DFT results

Formula & Symmetry & Case & measured & Method & Remark & Result \\
\hline
RuNiAl$_2$ & P4/mmm, tetragonal & Pd$_{Ru}$, 25% Pd-doped & - & DFT (PBEsol) & - & lattice parameter a 2.974 angstrom; c lattice constant 5.689 angstrom; average bond length at the dopant site (14 nearest neighbors) 2.733 angstrom; ΔV$_{atom}$/V$_{atom}$ 0.423 % \\
P-AuBr & - & two-dimensional (2D) nanosheet, 4L & - & DFT-LDA & - & VBM depth below vacuum 5.5 eV \\
WMo & C2/m & (100) surface, 4.4 Å film & - & r2SCAN meta-GGA & - & D(E) averaged from about 0.2 eV below to about 0.2 eV above E$_F$ 0.960 states/eV per atom \\
InAl$_5$P$_6$ & P3m1, trigonal & C$_{P}$ (site 3 of 6), 4.17% C-doped & - & DFT (PBEsol) & - & lattice parameter a 3.875 angstrom; c lattice constant 19.13 angstrom; average bond length at the dopant site (4 nearest neighbors) 2.018 angstrom; ΔV$_{atom}$/V$_{atom}$ -2.364 % \\
MgZn$_5$O$_6$ & Cm, monoclinic & V$_{Zn}^{0}$ (site 2 of 5), 36 atoms per supercell, pure elements as reference & - & PW91 & doubtful: it includes the strain energy of another functional's geometry & formation energy E$_f$ 6.0 eV \\
rhombohedral Bi & R-3m & (0001) surface, 11.6 Å film & - & PBE+D3(BJ) & doubtful & D(E) averaged from about 0.2 eV below to about 0.2 eV above E$_F$ 0.099 states/eV per atom \\
zinc-blende GaAs (110) surface & - & 4.0 Å thick & ionisation energy 5.56 eV (single crystal, (110) face, cleaved surface, photoelectric yield) & PBEsol+D3 & - & VBM depth below vacuum 5.1 eV \\
Ti$_2$TaAl$_3$ (110) surface & Pmmm, orthorhombic & 4.6 Å thick & - & RPBE & doubtful: it includes the strain energy of another functional's geometry & surface energy γ 1.8 J/m^2 \\
Al$_3$InN$_4$ & Pmmm, orthorhombic & - & - & DFT (PBE) & - & ω$_{max}$(Γ) of the simulation cell 712.2 cm-1 \\
ZnSiN2 & R3m & (11-20) surface, 4.6 Å film & - & DFT (PBEsol) & - & mean NN distance 1.746 angstrom; geometric slab thickness excluding atomic radii 3.606 angstrom; min. internuclear distance 1.645 angstrom \\
Mg$_3$Au (0001) surface & P6$_3$/mmc, hexagonal & 4.3 Å thick & - & DFT-LDA & - & D(E) averaged from about 0.2 eV below to about 0.2 eV above E$_F$ 0.349 states/eV per atom \\
Nb$_3$Al$_8$ (110) surface & C2/m, monoclinic & 3.5 Å thick & - & PET-OMat-S (machine-learned potential) & - & surface energy γ 1.9 J/m^2 \\
NbPt$_2$ (001) surface & Immm, orthorhombic & 4.2 Å thick & - & RPBE & - & D(E) averaged from about 0.2 eV below to about 0.2 eV above E$_F$ 1.029 states/eV per atom \\
ZnInAlO4 & R3m & - & - & SevenNet-l3i5 (machine-learned potential) & - & ΔH$_f$ -2.0 eV/atom \\
Cu$_2$AlGaS$_4$ & I$\bar{4}$, tetragonal & - & - & DFT (PBE) & - & volumetric mass density 3.850 g/cc; mean NN distance 2.297 angstrom; lattice parameter a 5.356 angstrom; c lattice constant 10.59 angstrom; average distance from Ga to its 4 nearest neighbors 2.319 angstrom; average distance from Al to its 4 nearest neighbors 2.284 angstrom \\
alpha-MoTe$_2$ & - & two-dimensional (2D) nanosheet, 2L & - & DFT-LDA & - & electron band mass 0.54 m₀ \\
Sn5PbCd2Se2Te6 & Fmmm & - & - & optB88-vdW & doubtful: it includes the strain energy of another functional's geometry & energy relative to the composition-weighted average of Pb$_3$CdSeTe$_3$ and Sn$_3$CdSeTe$_3$ in their Pmmm forms -1.302 meV/atom \\
Hf$_2$NbN$_3$ (001) surface & Immm, orthorhombic & 9.5 Å thick & - & DFT (PBEsol) & - & D(E) averaged from about 0.2 eV below to about 0.2 eV above E$_F$ 0.507 states/eV per atom \\
WTiO$_4$ & Pmmm, orthorhombic & - & - & DFT (PBE) & - & calculated energy gap 0.0 eV \\
Sb4SSe3Te2 & Cm & sheet, 1 layer & - & r2SCAN+D3(BJ) & - & hole effective mass (harmonic mean over directions) 0.513 m₀ \\
SnGe2STe2 & Cm & (010) surface, 6.3 Å film & - & DFT (PBE) & - & mean NN distance 2.630 angstrom; geometric slab thickness excluding atomic radii 4.317 angstrom; min. internuclear distance 2.198 angstrom \\
TiMoC$_2$ (11$\bar{2}$0) surface & R$\bar{3}$m, rhombohedral & 6.1 Å thick & - & DFT (PBEsol) & - & surface energy γ 3.3 J/m^2 \\
Pb$_2$SSe & P4/nmm, tetragonal & - & - & r2SCAN meta-GGA & - & lattice parameter a 4.302 angstrom; c lattice constant 12.15 angstrom \\
epsilon-Ti2N & P42/mnm & (100) surface, 7.4 Å film & - & DFT (PBE) & - & mean NN distance 2.044 angstrom; geometric slab thickness excluding atomic radii 6.349 angstrom; min. internuclear distance 1.975 angstrom \\
ScCl$_3$ & R$\bar{3}$, rhombohedral & two-dimensional (2D) nanosheet, 2L & - & r2SCAN+D3(BJ) & - & mean NN distance 2.491 angstrom; thickness between the outermost atoms 8.745 angstrom; average interlayer distance d 5.907 angstrom \\
Cd$_3$SSe$_2$ & Cmc2$_1$, orthorhombic & - & - & MACE-MPA-0 (machine-learned potential) & - & volume 29 Å3/atom \\
W$_3$Mo$_2$ (110) surface & I4/mmm, tetragonal & 6.7 Å thick & - & PET-OMat-S (machine-learned potential) & - & surface energy γ 3.1 J/m^2 \\
Ga2Al4PAs5 & P3m1 & Hg substituting for Ga (site 1 of 2), 25% Hg & - & DFT (PBEsol) & - & calculated gap between the highest occupied and lowest unoccupied levels 0.000 eV \\
Bi$_3$Se$_4$ & R$\bar{3}$m, rhombohedral & - & formation enthalpy -204.5 kJ/mol (powder, 298 K, EMF of concentration cells) & PBE+D4 & doubtful: it includes the strain energy of another functional's geometry & ΔH$_f$ -0.3 eV/atom \\
zinc-blende CdSe & F-43m & - & CdSe (P63mc): longitudinal speed of sound 3.63 km/s, transverse speed of sound 1.54 km/s (300 K), Debye temperature 181 K & WC & - & aggregate compressional wave velocity V$_P$ 3.635 km s⁻¹; transverse acoustic velocity v$_T$ in polycrystalline form 1.618 km s⁻¹; θ$_D$ from the mean sound velocity 178.2 K \\
monoclinic MoWTa2P4 & Cm & arsenic at the phosphorus position (As_{P}) (next to 2 Mo and 4 Ta), 25% As & - & DFT (PBEsol) & - & D(E) averaged from about 0.4 eV below to about 0.4 eV above E$_F$ 0.416 states/eV per atom \\
MoGeSi & I4mm & W substituting for Mo, 1 in 9 & - & PET-MAD-S 1.6 (machine-learned potential) & - & substitutional energy 0.6 eV \\